{"compound": "SnCl2F2", "space_group": "Cmce", "method": "HSE", "calculated band gap [eV]": 3.73}
{"compound": "TlHF2", "space_group": "I4/mcm", "method": "r²SCAN", "density [g/cm³]": 6.61, "energy above competing phases [meV/atom]": -17}
{"compound": "lanarkite-type O₅Pb₂Se", "method": "HSE", "electronic permittivity": 3.77, "lowest optical vibration at Γ [cm⁻¹]": 19, "highest vibration at Γ, with the longitudinal shift [cm⁻¹]": 927}
{"compound": "NaLaS₂ (sodium lanthanum sulfide)", "space_group": "I4₁/amd", "method": "r²SCAN", "net magnetic moment [μB/atom]": 0.00}
{"compound": "AcMgGeH", "space_group": "P-6m2", "method": "an optimally tuned hybrid (PBE-based)", "tuned share of exact exchange at short range [%]": 16.0, "spread of the Wannier function that it's tuned on [Å²]": 5.57}
{"compound": "ZrO2SCl4", "space_group": "P-1", "method": "r2SCAN+rVV10", "volume [Å³/atom]": 23.4}
{"compound": "KOH", "space_group": "P21/c", "measured": "KOH (P21/m): formation enthalpy = -424.8 kJ/mol, or -1.468 eV/atom (298 K)", "method": "HSE", "formation energy [eV/atom]": -1.35}
{"compound": "SrO (strontium oxide)", "space_group": "P6₃/mmc", "measured": "SrO (Fm-3m): cohesive energy = 5.205 eV per atom; SrO (rock salt, Fm-3m): density = 4.99 g/cm³ (300 K, X-ray density)", "method": "r²SCAN", "density [g/cm³]": 4.24, "cohesive energy [eV/atom]": 5.21}
{"compound": "Br₁₂Li₄MnZr₂", "space_group": "Cmmm", "method": "r2SCAN+rVV10", "density [g/cm³]": 4.23, "energy above competing phases [meV/atom]": 4, "cohesive energy [eV/atom]": 3.68}
{"compound": "B2 cesium bromide", "method": "r2SCAN+rVV10", "net magnetic moment [μB/atom]": 0.00}
{"compound": "Be₃BrP₃Rb₄", "space_group": "P-6m2", "method": "r2SCAN+rVV10, at 0 K, by one route", "spontaneous polarisation [μC/cm²]": 0.0}
{"compound": "AgI₄LaO₁₂", "space_group": "Cc", "method": "r2SCAN+D4", "lowest optical vibration at Γ [cm⁻¹]": 32, "highest vibration at Γ, with the longitudinal shift [cm⁻¹]": 844, "least principal static permittivity": 10.58}
{"compound": "Na3Hg6Sn4F23", "space_group": "C2", "method": "r²SCAN", "density [g/cm³]": 5.65, "energy above competing phases [meV/atom]": 52, "cohesive energy [eV/atom]": 3.40}
{"compound": "MoO₃ (molybdenum trioxide)", "space_group": "I4mm", "method": "r2SCAN+D4", "hole mass in the lightest direction [mₑ]": 1.04, "holes' distance to the next band at their edge [eV]": 1.68, "mean electron mass within the layers [mₑ]": 0.18}
{"compound": "SmNbO4", "space_group": "P2/c", "measured": "SmNbO4 (monoclinic fergusonite, C2/c): band gap = 4.95 eV (powder, UV-vis diffuse reflectance)", "method": "HSE", "remark": "4f levels left out", "calculated least direct gap [eV]": 5.33}
{"compound": "KNaO", "space_group": "P4/nmm", "method": "r²SCAN", "electronic permittivity": 2.91, "lowest optical vibration [cm⁻¹]": 88, "highest vibration at Γ, with the longitudinal shift [cm⁻¹]": 430, "frequency of K in step with its own copies [cm⁻¹]": 131}
{"compound": "RbK3Te4", "space_group": "P-6m2", "method": "r²SCAN", "calculated Kane energy of the transition across the least direct gap [eV]": 0.00}
{"compound": "InPS₄", "space_group": "I-4", "measured": "band gap = 3.44 eV", "method": "r2SCAN with spin-orbit coupling", "band gap with spin-orbit coupling in r2SCAN [eV]": 2.69}
{"compound": "InLi₂Sc", "space_group": "Fm-3m", "method": "PBEsol with the coupling to phonons", "Sommerfeld coefficient γ [mJ/(mol K²)]": 3.45}
{"compound": "NdAuAs2", "space_group": "Pnma", "method": "r2SCAN+rVV10", "density [g/cm³]": 9.48, "energy above competing phases [meV/atom]": 15, "states at Fermi level [per eV per atom]": 0.11}
{"compound": "LuOI (lutetium oxyiodide)", "space_group": "Cmcm", "method": "r2SCAN+D4", "net magnetic moment [μB/atom]": 0.00}
{"compound": "Ba₂S₃Se", "space_group": "P1", "method": "r2SCAN+rVV10", "formation energy [eV/atom]": -1.67}
{"compound": "B₂Co₃Hf", "space_group": "P6/mmm", "method": "GGA-PBEsol", "bulk modulus [GPa]": 277}
{"compound": "LiNbWO6", "space_group": "R3", "method": "HSE", "net magnetic moment [μB/atom]": 0.00}